DFT-LDA predicts that RuPt2NiSi2 (R-3m) has a volume of 14.3 Å³/atom. SevenNet-0 (machine-learned potential) gives elpasolite cesium silver bismuth chloride a volume of 32.9 Å³/atom. Experimentally, Cs2AgBiCl6 (Fm-3m) has a volume of 31.43 Å³/atom (293 K, diffraction). PBE+D3(BJ) gives germanium dioxide (GeO₂) (I4/m) a volume of 11.7 Å³/atom. Experiment gives GeO2 (P42/mnm) a volume of 9.23 Å³/atom (diffraction). DFT-LDA gives Ag₃Au₃Bi₂ (Pm) (at 1.5 GPa) a volume of 19.1 Å³/atom. DFT-LDA gives MgGeN2 (R3m) a volume of 11.6 Å³/atom. PBE+D3(BJ) gives germanium disulfide-II a volume of 23.0 Å³/atom. Experimentally, it has a volume of 22.88 Å³/atom (diffraction). DFT (PBE) predicts that NaCl-type strontium sulfide has a volume of 27.9 Å³/atom. In the lab, it shows a volume of 27.26 Å³/atom (diffraction). GFN1-xTB (tight binding) gives CSi7 (R3m) a volume of 19.3 Å³/atom. EAM (force field) predicts that AgCuAl2 (P-6m2) (remark: doubtful: it relaxed to a cell whose proportions differ from the given one's by over 8%) has a volume of 15.6 Å³/atom. optB88-vdW gives Pt2AgZn (Pmmm) (-2% biaxial strain in the (100) plane) a volume of 15.5 Å³/atom. DFT (PBE) predicts that FeNiTe₂ (P3̄m1) has a volume of 18.5 Å³/atom. r2SCAN meta-GGA gives Al₄PAs₂Sb (I4̄2m) a volume of 23.8 Å³/atom. SevenNet-l3i5+D3(BJ) (machine-learned potential) gives Sn₄S₇Se (Cm) (+1.5% biaxial strain in the (100) plane) a volume of 23.4 Å³/atom. rigid-ion Morse (force field) predicts that BaCaTi₂O₆ (P4/mmm) (+2.4% biaxial strain in the (110) plane) has a volume of 12.5 Å³/atom. MACE-MPA-0+D3(BJ) (machine-learned potential) gives Pb₃SnTi₂O₉ (Cmmm) a volume of 12.8 Å³/atom. r2SCAN meta-GGA gives Mg₂SSe (P3m1) a volume of 24.3 Å³/atom.